First-principles data

inverse Heusler CoFe2Si [F-43m] by HSE06 -> formation energy -0.21 eV/atom
orthorhombic Cl3HgTl [Pnma] by PBE+D3 (remark: D3 may have made this false) -> lattice constant a 9.201 Å, lattice constant b 4.342 Å, lattice constant c 14.141 Å; vs experiment: a = 9.16, b = 4.355, c = 14.04 Å (powder X-ray diffraction, on the paper's own axes)
1T-zirconium(IV) sulfide by SCAN -> lattice constant a 3.692 Å, lattice constant c 6.086 Å; vs experiment: a = 3.663, c = 5.827 Å (1T trigonal, powder X-ray diffraction refinement)
Tl4Ta2S11 [P-1] by r²SCAN+D3 -> calculated least direct gap 1.67 eV
PtAs2 [Pa-3] by B3LYP -> isotropic shear modulus 92.5 GPa, isotropic Young's modulus 225 GPa, isotropic Poisson's ratio 0.217, elastic constant C11 299 GPa, elastic constant C12 49.5 GPa, elastic constant C13 49.5 GPa
antifluorite lithium selenide by HSE06 -> calculated least direct gap 4.42 eV
C15 Co2Hf by r²SCAN+rVV10, corrected for spin-orbit coupling -> formation energy -0.29 eV/atom; vs experiment: formation enthalpy = -118.2 kJ/mol (298 K, direct synthesis calorimetry)
rhombohedral chromic sulfate [R-3] by BEEF-vdW -> formation energy -1.47 eV/atom; vs experiment: formation enthalpy = -2950 kJ/mol, or -1.799 eV/atom (hexagonal, 298 K)